DFT results

DFT-r2SCAN predicts that TiWTaAl [F-43m] has a shear modulus (Hill average) of 62.36 GPa, a Young's modulus (Hill average) of 168.4 GPa, an elastic constant C11 of 232.0 GPa, an elastic constant C12 of 165.8 GPa, an elastic constant C44 of 95.16 GPa and a Poisson's ratio (Hill average) of 0.351.
EAM (force field) predicts that MoCoAgCu [F-43m] has a shear modulus (Hill average) of 44.18 GPa, a Young's modulus (Hill average) of 119.7 GPa and a Poisson's ratio (Hill average) of 0.355.
DFT-r2SCAN predicts that IrAgCu2 [P4/mmm] has a volume of 13.5 Å³/atom.
SevenNet-0 (machine-learned potential) gives wurtzite SiGe [P63mc] (-1.6% biaxial strain parallel to (0001)) a volume of 21.6 Å³/atom.
DFT-PBE gives TiZr3N4 [P4/mmm] a volume of 11.6 Å³/atom.
DFT-PBEsol gives In2GaP2As [I-4m2] a calculated smallest direct gap of 0.381 eV.
DFT-PBEsol gives RuAgPt2 [P3m1] a lowest optical phonon at the zone centre (negative if imaginary) of 43.27 cm⁻¹, a resistivity from phonons at 300 K (in the basal plane) of 21.52 μΩ cm, a resistivity from phonons at 300 K (along c) of 34.08 μΩ cm, an electron-phonon coupling constant λ of 0.576 and an electrons' mean free path at 300 K of 3.882 nm.
DFT-r2SCAN gives γ-TiCu a volume of 14.1 Å³/atom. As measured, it has a volume of 14.22 Å³/atom (diffraction).
DFT-r2SCAN gives face-centered cubic Pd (+2.4% strain applied along the [001] axis) a phonon-limited resistivity at 300 K of 10.0 μΩ cm. In the lab, unstrained Pd (Fm-3m) shows a resistivity of 10.8 μΩ cm (bulk value).
DFT-r2SCAN predicts that SrMgO2 [P4/mmm] has a bulk modulus of 115 GPa.
DFT-PBEsol predicts that Al4SbAs3 [I-42m] has a density of 3.865 g/cm³, a mean distance to the nearest neighbour of 2.487 Å, a lattice constant a of 5.806 Å, a lattice constant c of 11.59 Å and a mean distance from the Sb site to its 4 nearest neighbours of 2.630 Å.
DFT-PBEsol gives rock-salt SrTe [Fm-3m] a volume of 36.2 Å³/atom.
DFT-PBEsol gives MgZnTe2 [P-4m2] (+0.5% biaxial strain in the (001) plane) a mean electron mass of 0.13 m_e.
DFT-PBEsol gives Nb4Ru2CN [P-3m1] a phonon-limited resistivity at 300 K of 58.0 μΩ cm.
optB88-vdW predicts that ScAu [Pm-3m] (remark: without LO-TO splitting) has a top optical phonon of 139 cm-1.
DFT-PBEsol predicts that HgPbF4 [P4/mmm] has a density of 8.629 g/cm³, a mean distance to the nearest neighbour of 2.446 Å, a mean distance from Pb to its 8 nearest neighbours of 2.514 Å and a mean distance from Hg to its 8 nearest neighbours of 2.433 Å.